PbSnS2 (space group #11) by rSCAN -> computed band gap 0.9 eV; vs lab value: PbSnS2 (Pnma): optical gap = 1.05 eV
Ge3SeTe2 (space group #12) by SCAN -> computed band gap 0.2 eV
Lu3InGaN5 (space group #160), lattice fixed to that of Sc3InGaN5 by DFT-LDA -> computed band gap 0.7 eV
In3GaAl2N6 (space group #8), (100) biaxial strain, ε = -1% by GGA-PBE -> computed band gap 0.8 eV
Ga2Al2N3P (space group #6) by GGA-PBEsol -> computed band gap 0.3 eV
In2GaN3 (space group #8), biaxially strained by -1.5% in the (010) plane, cell otherwise fixed by GGA-PBEsol -> computed band gap 0.3 eV
WMoSe3Te, sheet, +1.5% uniaxial strain in its plane, at right angles to a shortest lattice vector by HSE06@PBE -> computed band gap 1.8 eV
InSbSeTe2, freestanding sheet by HSE06@PBE (remark: doubtful: the step to a band edge, which was taken from another method's bands, may not hold here) -> computed band gap 0.5 eV
YNbO4 (yttrium orthoniobate) (space group #115) by HSE -> computed band gap 3.1 eV; vs lab value: YNbO4 (C2/c): band gap = 4.1 eV (powder, absorption edge and luminescence excitation)
SbB5N6 (space group #155) by GFN1-xTB (tight binding) -> computed band gap 0.0 eV
Na6LiAgS4 (space group #12), (010) biaxial strain, ε = -2% by HSE06@PBE -> computed band gap 3.5 eV
Hf2Ti3VN6 (space group #8), uniaxial strain ∥ [001]: +1.5% by GGA-PBE -> computed band gap 0.0 eV
Mg3Sb2 (space group P-3m1) by r2SCAN0 -> computed band gap 1.5 eV; vs lab value: band gap = 0.82 eV (0 K)
ScTaInC (space group P63mc), -1.6% biaxial strain in the (0001) plane by GGA-PBE -> computed band gap 0.0 eV
Sc2InN3 (space group #12) by r²SCAN -> computed band gap 1.4 eV
RbNaCO3 (space group #156), uniaxial strain ∥ [0001]: -0.5% by HSE06@PBE -> computed band gap 4.7 eV